Calculated properties

* cubic TiRhAs [F-43m]: DFT (PBEsol) lowest optical phonon at the zone centre (negative if imaginary) 220.6 cm⁻¹, mean electronic relative permittivity 18.57, mean lattice thermal conductivity at 300 K 31.85 W/(m K), mean lattice thermal conductivity at 300 K with a single isotope of each element 32.28 W/(m K), long-wavelength refractive index (mean over directions) 4.309, birefringence (extraordinary less ordinary index) 0.000
* tetragonal LaCo2B2 [I4/mmm]: DFT (r2SCAN) resistivity at 300 K 23.5 μΩ cm [measured: resistivity 70 μΩ cm (polycrystal, 300 K, DC four-probe)]
* rhombohedral GeSc2Te4 [R-3m]: rVV10 lowest optical phonon at the zone centre (negative if imaginary) 41.30 cm⁻¹
* orthorhombic Ba2SiO4 [Fddd]: hybrid DFT (HSE06) volume 17.5 Å³ per atom [measured: Ba2SiO4 (Pnma): volume 15.84 Å³/atom (diffraction)]